* ZrN (#225), same cell size and shape as TiN: MACE-MPA-0 (machine-learned potential) polycrystalline longitudinal elastic wave velocity v_l 10.24 km/s, S-wave velocity of the polycrystalline material 4.825 km/s, elastic-constant Debye temperature T_D 762.6 K; vs measured: unstrained ZrN (B1, Fm-3m): Debye temperature = 515 K (calorimetric, computed per mole of metal atoms only, low-temperature specific heat)
* Ti3Ag (#221): MACE-MPA-0 (machine-learned potential) polycrystalline longitudinal elastic wave velocity v_l 4.693 km/s, S-wave velocity of the polycrystalline material 1.689 km/s, elastic-constant Debye temperature T_D 221.7 K
* rock-salt SnS: DFT-PBE polycrystalline longitudinal elastic wave velocity v_l 4.433 km/s, S-wave velocity of the polycrystalline material 2.557 km/s, elastic-constant Debye temperature T_D 287.4 K; vs measured: SnS (Pnma): longitudinal speed of sound = 3715 m/s (ultrasonic pulse echo), transverse speed of sound = 1701 m/s (ultrasonic pulse echo); SnS (orthorhombic layer, Pnma): Debye temperature = 300 K (calorimetric, three-dimensional Debye fit over narrow temperature range)
* B1 InN, same cell size and shape as ScN: MACE-MPA-0 (machine-learned potential) polycrystalline longitudinal elastic wave velocity v_l 7.383 km/s, S-wave velocity of the polycrystalline material 3.870 km/s, elastic-constant Debye temperature T_D 570.7 K; vs measured: unstrained InN (P63mc): Debye temperature = 660 K (calorimetric, fit over narrow temperature range, heat capacity Debye fit)
* rock-salt GeS: DFT-PBEsol polycrystalline longitudinal elastic wave velocity v_l 5.609 km/s, S-wave velocity of the polycrystalline material 3.429 km/s, elastic-constant Debye temperature T_D 422.4 K
* InGaAlSb3 (P3m1): DFT-PBEsol (remark: doubtful: the k-mesh, or the interpolation on it, may be too coarse) polycrystalline longitudinal elastic wave velocity v_l 3.908 km/s, S-wave velocity of the polycrystalline material 2.103 km/s, elastic-constant Debye temperature T_D 223.0 K
* antifluorite Mg2Ge (#225): PET-MAD-S 1.6+D3(BJ) (machine-learned potential) polycrystalline longitudinal elastic wave velocity v_l 6.178 km/s, S-wave velocity of the polycrystalline material 3.882 km/s, elastic-constant Debye temperature T_D 460.5 K; vs measured: Debye temperature = 488 K (calorimetric, specific heat)
* MgTe (F-43m): PET-OMAD-S (machine-learned potential) polycrystalline longitudinal elastic wave velocity v_l 3.722 km/s, S-wave velocity of the polycrystalline material 1.549 km/s, elastic-constant Debye temperature T_D 162.1 K
* PdCd3 (#221), same cell size and shape as ZrCd3: PET-MAD-S 1.6 (machine-learned potential) polycrystalline longitudinal elastic wave velocity v_l 2.715 km/s, S-wave velocity of the polycrystalline material 1.165 km/s, elastic-constant Debye temperature T_D 142.0 K
* Cs2WCl6 (Fm-3m), on the lattice of Rb2WCl6: PET-MAD-S 1.6 (machine-learned potential) polycrystalline longitudinal elastic wave velocity v_l 2.772 km/s, S-wave velocity of the polycrystalline material 1.411 km/s, elastic-constant Debye temperature T_D 156.8 K
* LiPb (#123): DFT-PBEsol polycrystalline longitudinal elastic wave velocity v_l 2.609 km/s, S-wave velocity of the polycrystalline material 1.339 km/s, elastic-constant Debye temperature T_D 160.2 K
* L12 Au3Ag (Pm-3m): DFT-PBEsol polycrystalline longitudinal elastic wave velocity v_l 3.419 km/s, S-wave velocity of the polycrystalline material 1.328 km/s, elastic-constant Debye temperature T_D 174.8 K